Computed values

1. Co3PdNi in R3m: DFT-PBEsol lattice constant a 2.542 Å, lattice constant c 30.61 Å
2. tetragonal ScTi$_4$Rh$_5$ in P4/mmm, tetragonal: r²SCAN+SOC (remark: doubtful: it includes the strain energy of another functional's geometry) formation energy -0.85 eV/atom
3. monoclinic VTeI in P2$_1$/m, monoclinic, freestanding sheet, 1 ML: MVS net magnetic moment 0.67 μB/atom
4. ZrTa2N in P4/nmm, B substituting for N, 1 in 8: DFT-PBEsol density of states within about 0.4 eV of the Fermi level 0.642 states/eV per atom
5. orthorhombic CoNiSi in Pnma, orthorhombic, Mo-on-Co substitution, x_Mo = 25%: hybrid DFT (HSE06) density of states within about 0.4 eV of the Fermi level 0.254 states/eV per atom, spin polarisation near the Fermi level -13.41 %, net spin moment of the cell 5.146 μB, largest spin moment on one atom 1.751 μB
6. tetragonal Zr$_4$PtCu(100) surface in I422, tetragonal, 13.3-Å-thick slab: DFT-PBEsol density of states within about 0.2 eV of the Fermi level 1.089 states/eV per atom
7. cubic PdSe$_2$, Ta-on-Pd substitution, 1-in-8 replacement: hybrid DFT (HSE06) (remark: doubtful: it includes the strain energy of another functional's geometry) substitution energy -0.49 eV
8. Ca2SnO4 in Imma, V substituting for Sn, 1 in 4: DFT (LDA) (remark: doubtful: it includes the strain energy of another functional's geometry) substitution energy -2.01 eV
9. tetragonal BaIr$_2$B$_2$(101) surface in I4/mmm, tetragonal, 7.4-Å-thick slab: DFT (r2SCAN) density of states within about 0.2 eV of the Fermi level 0.474 states/eV per atom
10. monoclinic K$_2$Mg$_3$SiP$_4$ in C2, monoclinic: hybrid DFT (HSE06) theoretical widest gap near the Fermi level 2.034 eV, theoretical gap between filled and empty levels 2.034 eV
11. cubic PoSe$_3$(001) surface in Im$\bar{3}$m, cubic, 14.7-Å-thick slab: DFT-PBEsol density of states within about 0.2 eV of the Fermi level 0.611 states/eV per atom
12. triclinic Sn$_2$SiGeS$_4$Se$_4$ in P$\bar{1}$, triclinic: HSE12 (remark: doubtful: it includes the strain energy of another functional's geometry) energy of mixing from SnGeS2Se2 and SnSiS2Se2 in the C2/m structure -1.196 meV/atom
13. perovskite LaNiO$_3$ in R$\bar{3}$c, rhombohedral: PBEsol+DMFT largest lasting moment of a d shell in the paramagnet 0.541 μB, largest instantaneous moment of a d shell 1.343 μB
14. tetragonal InBi in I4/m, tetragonal: DFT (r2SCAN) volume 30.3 Å³/atom; vs measured: InBi (P4/nmm): volume = 29.88 Å³/atom (diffraction)
15. tetragonal SrCoGa$_5$ in P4/mmm, tetragonal, Ge-on-Ga substitution (12-fold site), 1-in-20 replacement: DFT (r2SCAN) lattice constant a 4.286 Å, lattice constant c 7.012 Å, mean distance from the doped site to its 12 nearest neighbours 3.087 Å, change in volume per atom -0.180 %
16. tetragonal Cs$_2$NiCl$_5$ in I4mm, tetragonal: hybrid DFT (HSE06) elastic constant C44 5.93 GPa, largest spin moment on one atom 0.971 μB, Poisson's ratio (Hill average) 0.281, longitudinal speed of sound in a polycrystal 2.321 km/s, transverse speed of sound in a polycrystal 1.282 km/s, elastic Debye temperature 130.5 K
17. Ca4Al3Si in Pmm2, neutral Al interstitial, 32-atom cell, from the pure elements: hybrid DFT (HSE06) (remark: doubtful: it includes the strain energy of another functional's geometry) formation energy 0.60 eV
18. Ta2WVS8 in P3m1, no. 156: PBEsol+DMFT largest lasting moment of a d shell in the paramagnet 0.554 μB, largest instantaneous moment of a d shell 1.830 μB
19. cubic YbNi$_4$Au in F$\bar{4}$3m, cubic, neutral Yb vacancy, simulation box of 24 atoms: hybrid DFT (HSE06) density of states within about 0.4 eV of the Fermi level 0.429 states/eV per atom, spin polarisation near the Fermi level -59.68 %, largest spin moment on one atom 0.846 μB
20. ZnO in F-43m, Co substituting for Zn, 1 in 16: WC (remark: doubtful: it includes the strain energy of another functional's geometry) substitution energy 2.02 eV
21. trigonal Zr$_2$Sn$_2$S$_5$Se$_3$ in P3m1, trigonal, P-on-S substitution (site 4 of 5), 1-in-20 replacement: optB86b-vdW (remark: doubtful: it includes the strain energy of another functional's geometry) substitution energy 2.70 eV
22. Ni3AgCu4 in Pmm2: hybrid DFT (HSE06) theoretical band gap 0.00 eV
23. orthorhombic La$_5$CoAu$_2$(010) surface in Pbam, orthorhombic, 18.6-Å-thick slab: MVS work function 2.62 eV
24. RuAl12 in Im-3, neutral Ru-on-Al antisite, 26-atom cell, Al-rich: PET-OMAD-S (machine-learned potential) formation energy 0.47 eV
25. BaVAs2O8 in C2/m, (100) surface, 4.1 Å film: vdW-DF2 (remark: doubtful: it includes the strain energy of another functional's geometry) surface energy 1.03 J/m2
26. Y2IrNiAl in Imm2, neutral Y vacancy, 30-atom cell, from the pure elements: DFT-PBEsol formation energy 3.05 eV
27. Ga2TeS in P63mc, sheet, 4 layers: r²SCAN+D3(BJ) mean distance to the nearest neighbour 2.462 Å, height between the outermost atoms 29.08 Å, mean spacing of the layers 8.116 Å
28. InSbO3 in R3m: TASK mean electron effective mass 0.46 m_e
29. chalcopyrite AgGaSe2 in I-42d, Te substituting for Ga, 25% Te: AM05 net spin moment of the cell 0.981 μB, largest spin moment on one atom 0.237 μB
30. tetragonal SiGe$_3$ in I$\bar{4}$2d, tetragonal: DFT-PBEsol formation energy 0.01 eV/atom
31. tetragonal GdScGe in I4/mmm, tetragonal: hybrid DFT (HSE06) theoretical band gap 0.00 eV
32. monoclinic SrPt$_3$P in C2/m, monoclinic, Pd-on-Pt substitution (12-fold site), 1-in-18 replacement: hybrid DFT (HSE06) density of states within about 0.4 eV of the Fermi level 0.297 states/eV per atom